{"formula": "ZrSn2", "sg": "I41/amd", "xc": "PET-OMat-S (machine-learned potential)", "atomic volume [A^3/atom]": 24}
{"formula": "SrAs₂Se₃S", "sg": "#1", "case": "P1 order with 41% unlike pairs", "xc": "PBEsol", "atomic volume [A^3/atom]": 27}
{"formula": "Nb₇Si", "sg": "#139", "xc": "MACE-MPA-0 (machine-learned potential)", "atomic volume [A^3/atom]": 17}
{"formula": "Ca4Bi4O8IBr3", "sg": "Cm", "case": "-1.5% biaxial strain in the (010) plane", "xc": "PBEsol", "atomic volume [A^3/atom]": 19}
{"formula": "Ti₂CoGe₂", "sg": "#12", "case": "at 15 GPa", "xc": "PET-OMat-S (machine-learned potential)", "atomic volume [A^3/atom]": 14}
{"formula": "bcc metallic silver", "case": "+2.4% uniaxial strain along [001]", "measured": "unstrained Ag (Fm-3m): volume = 16.87 Å³/atom (diffraction)", "xc": "EAM (force field)", "atomic volume [A^3/atom]": 17}
{"formula": "CuAgAl₂S₃Te", "sg": "#8", "xc": "PBEsol", "atomic volume [A^3/atom]": 21}
{"formula": "Li2AgAsI6", "sg": "R-3", "xc": "r²SCAN", "atomic volume [A^3/atom]": 32}
{"formula": "distrontium copper trioxide", "sg": "#71", "case": "+3% biaxial strain in the (100) plane", "measured": "unstrained Sr2CuO3 (Immm): volume = 14.54 Å³/atom (diffraction)", "xc": "SevenNet-0 (machine-learned potential)", "atomic volume [A^3/atom]": 16}
{"formula": "SnPt₄S₃Se₇", "sg": "#156", "case": "-0.75% biaxial strain in the (0001) plane", "xc": "rev-vdW-DF2", "atomic volume [A^3/atom]": 21}
{"formula": "Te₂SeSO₈", "sg": "#8", "case": "+1% uniaxial strain along [010]", "xc": "PBEsol", "atomic volume [A^3/atom]": 15}
{"formula": "RuPt₄NiAl₄", "sg": "#38", "xc": "r²SCAN", "atomic volume [A^3/atom]": 15}
{"formula": "CdTaNO₂", "sg": "#99", "xc": "WC", "atomic volume [A^3/atom]": 13}
{"formula": "BaCu₃O₄", "sg": "#65", "measured": "volume = 14.80 Å³/atom (diffraction)", "xc": "MACE-MPA-0 (machine-learned potential)", "atomic volume [A^3/atom]": 16}
{"formula": "UCo₄Sn", "sg": "#216", "case": "+0.5% uniaxial strain along [111]", "xc": "HISS", "atomic volume [A^3/atom]": 13}
{"formula": "Zr₇TiSi₈", "sg": "#8", "xc": "PET-OMAD-S (machine-learned potential)", "atomic volume [A^3/atom]": 17}
{"formula": "SmNiSi", "sg": "I41md", "xc": "HSE06", "atomic volume [A^3/atom]": 19}
{"formula": "Cu₅Ge", "sg": "#155", "case": "+1.5% uniaxial strain along [11-20]", "xc": "HSE06", "atomic volume [A^3/atom]": 12}
{"formula": "C4H5BrAtN3", "sg": "P-1", "xc": "rev-vdW-DF2", "atomic volume [A^3/atom]": 14}
{"formula": "C5H3Cl2HgI2P", "sg": "C2/c", "xc": "rVV10", "atomic volume [A^3/atom]": 21}
{"formula": "Ta₃Co₅", "sg": "#65", "case": "at 8 GPa", "xc": "MACE-MPA-0 (machine-learned potential)", "atomic volume [A^3/atom]": 13}
{"formula": "Co₆Sn₅Al", "sg": "#65", "xc": "r²SCAN", "atomic volume [A^3/atom]": 15}
{"formula": "D022 VPd3", "sg": "I4/mmm", "measured": "volume = 14.34 Å³/atom (diffraction)", "xc": "MACE-MPA-0 (machine-learned potential)", "atomic volume [A^3/atom]": 15}
{"formula": "HfZr3S3Se5", "sg": "Cm", "case": "at 2 GPa", "xc": "PET-OMat-S+D3(BJ) (machine-learned potential)", "atomic volume [A^3/atom]": 22}
{"formula": "AuAg₂Sn₄", "sg": "#12", "case": "+3% biaxial strain in the (001) plane", "xc": "PBEsol", "atomic volume [A^3/atom]": 23}
{"formula": "In₃P₂Sb", "sg": "#139", "case": "at 3 GPa", "xc": "HISS", "atomic volume [A^3/atom]": 22}
{"formula": "RbVN₂", "sg": "#227", "xc": "r²SCAN", "atomic volume [A^3/atom]": 18}
{"formula": "Y₂Li₂In", "sg": "#127", "xc": "PET-OMat-S (machine-learned potential)", "atomic volume [A^3/atom]": 24}
{"formula": "Sc₄VP₅", "sg": "#71", "xc": "r²SCAN", "atomic volume [A^3/atom]": 18}
{"formula": "TiNi₆Si", "sg": "#123", "xc": "PET-OMat-S (machine-learned potential)", "atomic volume [A^3/atom]": 11}
{"formula": "Be₂SnPbAs₄", "sg": "#82", "case": "at 4 GPa", "xc": "PBEsol", "atomic volume [A^3/atom]": 21}
{"formula": "Sn₂CrTe₂F₂", "sg": "#115", "xc": "PET-OMat-S (machine-learned potential)", "remark": "not the ground state", "atomic volume [A^3/atom]": 23}